At the r2SCAN+rVV10 level, CsNa2VSe4 in I-42m shows a V/N of 31 Å³ per atom. At the r2SCAN+rVV10 level, GdKSe4Si in P21, monoclinic shows a V/N of 28 Å³ per atom. At the r2SCAN+rVV10 level, Br2Cs5Sb2 in Cmce, orthorhombic shows a V/N of 47 Å³ per atom. At the r2SCAN+rVV10 level, At4GeLi2 in C2/m, monoclinic shows a V/N of 33 Å³ per atom. According to r2SCAN+rVV10, Cs2Li3Br5 in C2/m has a V/N of 30 Å³ per atom. According to r²SCAN, H4Rb2Sn in P21/m, monoclinic has a V/N of 23 Å³ per atom. According to r2SCAN+rVV10, Cl11KTa2 in P-1, triclinic has a V/N of 27 Å³ per atom. As measured, AsCuPtS2 (Cmc21) has a volume of 17.45 Å³/atom (diffraction). According to r²SCAN, AsCuPtS2 in Cmc21, orthorhombic has a V/N of 18 Å³ per atom. At the r²SCAN level, HfTiInN in P-3m1 shows a V/N of 16 Å³ per atom. According to r2SCAN+U, Cs2F4O2Pu in C2/m, monoclinic has a V/N of 20 Å³ per atom. At the r²SCAN level, Cu3RbS5Y2 in Cmcm, orthorhombic shows a V/N of 21 Å³ per atom. According to r2SCAN+rVV10, AgCl4Se in C2/c, monoclinic has a V/N of 25 Å³ per atom. At the r²SCAN level, IrRh2Zn8 in Immm, orthorhombic shows a V/N of 14 Å³ per atom. At the r²SCAN level, C2Fe2Y in Fddd, orthorhombic shows a V/N of 11 Å³ per atom. According to r²SCAN, Rb2BrF6 in C2/m has a V/N of 17 Å³ per atom. At the r2SCAN+rVV10 level, Br5In4K in I4/m, tetragonal shows a V/N of 35 Å³ per atom. Experiment gives CaO3Pt (Cmcm) a volume of 11.40 Å³/atom (diffraction). According to r²SCAN, CaO3Pt in P6322, hexagonal has a V/N of 14 Å³ per atom. According to r2SCAN+rVV10, Te3Tl2Zr in P21/m, monoclinic has a V/N of 33 Å³ per atom. At the r2SCAN+rVV10 level, BSCCO-2212 (Bi2212) in I4/mmm, tetragonal shows a V/N of 14 Å³ per atom. At the r²SCAN level, Ga6MgZn in P4/mmm, tetragonal shows a V/N of 17 Å³ per atom. According to r²SCAN, InPd2Pt6 in C2/m, monoclinic has a V/N of 16 Å³ per atom. At the r2SCAN+rVV10 level, Ag3CeCl8 in R-3m, rhombohedral shows a V/N of 25 Å³ per atom. According to r2SCAN+rVV10, C14H16O3S in P-1, triclinic has a V/N of 9 Å³ per atom. At the r²SCAN level, Al9Ca2Pd3 in C2/c, monoclinic shows a V/N of 17 Å³ per atom.